DFT results

Ta2NiTe5 (space group Cmcm) by r²SCAN+rVV10 → interband ε2 (3 eV) 7.7, interband ε2 (5 eV) 8.8
Cu3 Ga4 (space group C2/m) by r²SCAN → formation energy -0.06 eV/atom
Cr2 F7 Rb1 (space group P2/m) by r²SCAN+U → hole mass (at 18° from c) 26 m_e
B1 Mg2 P1 Pd6 (space group P-1) by r²SCAN → resistivity times mean free path along worst axis 31.5 ×10⁻¹⁶ Ω m²
C40 VSi2 (space group P6222) by r²SCAN → shear modulus 163 GPa, Young's modulus 379 GPa, Poisson ratio 0.16, density 4.75 g/cm³, hydrostatic bulk modulus 187 GPa, universal anisotropy index 0.06 [measured: shear modulus = 147.9 GPa (single crystal, Hill average of measured single-crystal elastic constants), Young's modulus = 342.6 GPa (single crystal, Hill average of measured single-crystal elastic constants), Poisson's ratio = 0.167, density = 4.71 g/cm³ (C40, calculated from X-ray cell), bulk modulus = 167.2 GPa (single crystal, Hill average of measured single-crystal elastic constants)]
Cu3Al (space group Pmmn) by r²SCAN → absorption of a small sphere in water (400 to 700 nm) 28 μm²/μm³, absorption of a small sphere in water (700 to 1350 nm) 1.6 μm²/μm³
Li2 O4 Tc1 (space group I-42d) by r²SCAN → theoretical least direct gap 0.16 eV
Ti2V2Al3 (space group Cmmm) by r²SCAN → interband ε2 (0.5 eV) 57, interband ε2 (0.75 eV) 44, interband ε2 (1 eV) 39, interband ε2 (1.25 eV) 31, interband ε2 (1.5 eV) 28, interband ε2 (2 eV) 24
Bi1 Cr1 Ir1 O6 (space group P4_2nm) by r²SCAN+U → bulk modulus 186 GPa
Ga2 Ir1 (space group Pnma) by r²SCAN → nearest neighbours (Ir–Ga) 2.54 Å
Cl1 Dy1 S1 (space group P2_1/c) by r²SCAN → shear modulus 26.8 GPa, Young's modulus 70.0 GPa, Poisson ratio 0.31, density 5.19 g/cm³, hydrostatic bulk modulus 58.5 GPa, universal anisotropy index 0.78
Ac1 Bi1 O8 Pa2 (space group Pmmm) by r²SCAN shifted to the HSE06 gap → onset of direct absorption at 1 per μm 3.73 eV, theoretical onset above band gap 0.53 eV, onset of direct absorption at 10 per μm 4.24 eV, direct absorption at 589 nm 0.00 per μm, efficiency of an ideal solar cell 0.5 μm thick by direct absorption 0.9 %